DFT results

TiWN2 (#166), at 4 GPa | PBEsol | near-Fermi-level density of states (DOS, window half-width ≈ 0.2 eV): 0.510 states/eV per atom
LaB6 (#221), -0.75% uniaxial strain along [001] | PET-OMat-S (machine-learned potential) | E(ε) − E(0): 0.775 meV per atom | uniaxial stress σ (positive in tension): -3.320 GPa
Fe2Pt3Ni3 (P4mm), +1% uniaxial strain along [001] | PBE | net magnetic moment μ: 1.15 μ_B/atom
W2Mo (P-3m1), +1.5% biaxial strain in the (0001) plane, other dimensions held | PBEsol | near-Fermi-level density of states (DOS, window half-width ≈ 0.2 eV): 0.507 states/eV per atom | avg. Fermi velocity vF: 7.643 10⁵ m/s | E(ε) − E(0): 15.17 meV per atom | average in-plane stress (tensile positive): 10.01 GPa
hcp Cu (P63/mmc) | PBEsol | mean atomic volume: 11.4 Å3/atom; vs lab value: Cu (Fm-3m): volume = 11.81 Å³/atom (diffraction)
ordered Zr0.5Ti0.5O2 (#65) | PBE | a: 6.708 angstrom | cell length b: 6.779 angstrom | cell length c: 3.133 angstrom | density: 4.734 g cm⁻³ | average nearest-neighbor distance ⟨dNN⟩: 2.006 angstrom | shortest Ti–neighbor distance in the first coordination shell: 1.977 angstrom; vs lab value: Zr0.5Ti0.5O2 (orthorhombic, Pbcn): density = 5.15 g/cm³ (theoretical density from unit cell)
InGaAlN3 (Cm), -1.5% biaxial strain in the (001) plane | PET-OMat-S+D3(BJ) (machine-learned potential) | mean atomic volume: 12.2 Å3/atom
Ta2Ni3Ge (#194) | PBE | a: 4.896 angstrom | cell length c: 7.759 angstrom
LuNbO4 (#65) | SevenNet-l3i5 (machine-learned potential) (remark: without LO-TO splitting) | top zone-centre optical mode: 770 cm-1
antifluorite Na2O | r2SCAN+D3(BJ) | me*: 0.37 m0
Ga5AlN6 (#8) | PBE | a: 11.80 angstrom | cell length b: 3.203 angstrom | cell length c: 7.611 angstrom | density: 5.496 g cm⁻³ | average nearest-neighbor distance ⟨dNN⟩: 1.945 angstrom | interaxial angle β in the conventional cell: 105.2 deg
ordered Si0.5Ge0.5 (#6) | PBEsol | theoretical minimum direct band gap: 0.399 eV